Simulation summary

Crystal	Space group	System	Functional	Remark	Result	measured
h-BN	#194	+2.4% biaxial strain in the (0001) plane	HSE06@PBE	-	calculated min. direct gap 4.642 eV	BN (hexagonal (layered), P63/mmc): smallest direct gap = 6.42 eV (film, 300 K, photocurrent excitation spectroscopy)
TiMoRe2	Fm-3m	-	SCAN	-	volume 14.8 Å³ per atom	-
trigonal TiSiC2	#156	-	PET-MAD-S 1.6 (machine-learned potential)	-	B_0 183 GPa	-
monoclinic Mn3Nb3Li4Te2O16	#8	+1.2% uniaxial strain along [010]	DFT (PBE)	not the ground state	volume 12.6 Å³ per atom	-
rhombohedral titanium cobalt nickel silicide TiCoNiSi3	#160	+1% biaxial strain in the (0001) plane	revTPSS	-	density of states within about 0.2 eV of the Fermi energy 0.467 states/eV per atom	-
hexagonal yttrium ruthenium silicide YRu3Si2	#191	-3% biaxial strain in the (10-10) plane	DFT (PBEsol)	-	volume 15.3 Å³ per atom	-
tetragonal ordered Hg0.75Zn0.25Te	#115	+2.4% biaxial strain in the (001) plane, other dimensions held	PET-OMAD-S (machine-learned potential)	-	energy difference ΔE with respect to the unstrained lattice 10.00 meV per atom; average in-plane stress (σ_xx + σ_yy)/2 (tensile > 0) 1.929 GPa	-
hexagonal VMnFe4 intermetallic	#186	-	DFT (PBEsol)	doubtful	volume 11.2 Å³ per atom	-